Computed values

Sn4SSe7 [Pm, No. 6] by r2SCAN+rVV10 -> mean density of states in a window of roughly ±0.4 eV centred on EF 0.208 states/eV per atom
Li2TaO2 [P-3m1, No. 164] by vdW-DF-cx -> atomic volume 9.2 A^3/atom
defect chalcopyrite CdAl2Te4, uniaxial [100] strain of -2% by DFT-PBE -> ΔE vs. the undeformed cell 1.160 meV per atom, σ (uniaxial, tension positive) -0.547 GPa
InGaO3 [R3c, No. 161], biaxially strained by +1.6% in the (0001) plane by PBE0 -> calculated minimum direct band gap 3.978 eV [experiment: unstrained InGaO3 (β-Ga2O3 type, C2/m): band gap 3.3 eV (approximate)]
MnFeCo2 [I-4m2, No. 119], at the lattice parameters of MnFePt2 by r2SCAN+rVV10 -> magnetization M 0.91 μB/atom
Al4As3 [R-3m] by DFT (LDA) -> mean density of states in a window of roughly ±0.2 eV centred on EF 0.299 states/eV per atom
TaSnSe4 [P-3m1, No. 164], biaxially strained by +1.5% in the (0001) plane by PBE+D3(BJ) -> strain along the (0001) plane normal -0.933 %
Y2OTe2 [P-6m2, No. 187], uniaxial [0001] strain of +1% by AM05 -> ΔE vs. the undeformed cell 1.313 meV per atom, σ (uniaxial, tension positive) 1.615 GPa
Sr2TiRuO6 [P4/mmm, No. 123] by DFT (LDA) -> magnetization M 0.06 μB/atom
In5P2AsBi2 [Cm], on the lattice of In5P2AsSb2 by DFT-PBEsol -> calculated Eg 0.00 eV
Ga3AlSbPAs2 [Pm, No. 6], biaxially strained by +1.5% in the (001) plane by DFT-PBEsol (remark: doubtful) -> average electron effective mass 0.14 m0
EuSiN2 [P3m1, No. 156] by DFT-PBEsol -> avg. Fermi velocity vF 1.395 10⁵ m/s, maximum local spin moment 6.521 Bohr magnetons
Na3H6TaO7 [R3, No. 146] by PBE0 -> calculated minimum direct band gap 7.002 eV
CoVO4 [Cmmm, No. 65] by DFT-r2SCAN -> mean density of states in a window of roughly ±0.2 eV centred on EF 0.362 states/eV per atom
Ba2FeWO6 [I4/mmm, No. 139] by PBE+U -> maximum local spin moment 3.740 Bohr magnetons [experiment: Ba2FeWO6 (I4/m): ordered moment 3.49 μB (for Fe, 10 K, neutron powder diffraction)]
TaNbAl6 [C2/m], C2/m order with 50% unlike pairs by DFT-PBEsol -> mean density of states in a window of roughly ±0.4 eV centred on EF 0.165 states/eV per atom